DFT (r2SCAN) run on BeSnP₂ (P3m1) finished: ΔHf = 0.0 eV/atom
r2SCAN+rVV10 run on MgAuSb (I4̄c2) finished: ΔHf = -0.3 eV/atom
B3LYP run on Ti₃SnO₈ (Immm) finished: ΔHf = -2.9 eV/atom
r2SCAN+rVV10 run on Ta2Nb4GaAl3 (Immm) finished: ΔHf = -0.4 eV/atom
DFT (r2SCAN) run on Ba2MgSb2O8 (C2/m) finished: ΔHf = -2.3 eV/atom
r2SCANh run on KNbO₃ (R3̄) finished: ΔHf = -2.8 eV/atom [lab value: KNbO3 (orthorhombic perovskite, Amm2): formation enthalpy -1336 kJ/mol (powder, 298 K, oxide melt solution calorimetry with thermochemical cycle)]
r2SCAN+rVV10 run on MgBe₇Te₈ (F4̄3m) finished: ΔHf = -0.5 eV/atom
DFT (r2SCAN) run on SmB₃O₆ (Pca2₁) finished: ΔHf = -3.0 eV/atom
r2SCAN+rVV10 run on (SOF₃)(BF₄) (R3m) finished: ΔHf = -2.2 eV/atom
DFT (r2SCAN) run on NaCa₂C₆S₂ (R3m) finished: ΔHf = -0.9 eV/atom
DFT (r2SCAN) run on Sr₇LaV₄O₁₆ (P4mm) finished: ΔHf = -3.1 eV/atom
r2SCAN+U run on Ni5O6 (C2/m) finished: ΔHf = -1.1 eV/atom
DFT (r2SCAN) run on SmPd₅Ag₄ (P4/mmm) finished: ΔHf = -0.4 eV/atom
DFT (r2SCAN) run on Sr3Nb3Mo4S14F3 (P1) finished: ΔHf = -1.8 eV/atom
DFT (r2SCAN) run on WSi₂ (P6₂22), spin-unpolarized finished: ΔHf = -0.3 eV/atom [lab value: WSi2 (I4/mmm): formation enthalpy -91.8 kJ/mol]
DFT (r2SCAN) run on BeB₂O₄ (Pmn2₁) finished: ΔHf = -2.6 eV/atom
DFT (r2SCAN) run on CuAuWTe₄ (I222) finished: ΔHf = -0.1 eV/atom
r2SCAN+rVV10 run on HgTe (P3̄m1) finished: ΔHf = -0.1 eV/atom [lab value: HgTe (F-43m): formation enthalpy -33.89 kJ/mol]
r2SCAN+rVV10 run on BaGaP₂N₅ (P2₁2₁2₁) finished: ΔHf = -1.0 eV/atom
DFT (r2SCAN) run on Ra₆IrAu (R3) finished: ΔHf = -0.3 eV/atom
r2SCAN+rVV10 run on Ba₁₂Rh₅Ag (C2/m) finished: ΔHf = -0.2 eV/atom
DFT (r2SCAN) run on Y₃AlGeSi₄ (I4₁md) finished: ΔHf = -0.6 eV/atom
DFT (r2SCAN) run on Zr7Hg (Fm-3m) finished: ΔHf = 0.0 eV/atom
DFT (r2SCAN) run on Zr7Al (Fm-3m) finished: ΔHf = -0.1 eV/atom
DFT (r2SCAN) run on CuGa₃P₂S₂ (Pm) finished: ΔHf = -0.6 eV/atom
DFT (r2SCAN) run on DyCuIn (P6̄2m) finished: ΔHf = -0.5 eV/atom
DFT (r2SCAN) run on ZrSnO₄ (Pmmm) finished: ΔHf = -2.8 eV/atom
DFT-PBEsol run on W₃Re₂C₂N (P6̄m2) finished: ΔHf = -0.2 eV/atom
hybrid DFT (HSE06) run on Ta₂O₅ (C2/m) finished: ΔHf = -2.9 eV/atom [lab value: Ta2O5 (phase not stated): formation enthalpy -489 kcal/mol, or -3.029 eV/atom (298 K)]
DFT (r2SCAN) run on FeW₆O₁₂ (R3) finished: ΔHf = -1.9 eV/atom
DFT (r2SCAN) run on Rh₇As₅Se₁₁ (R3) finished: ΔHf = -0.6 eV/atom
DFT (r2SCAN) run on stannite-type Cu₂ZnSiSe₄ finished: ΔHf = -0.5 eV/atom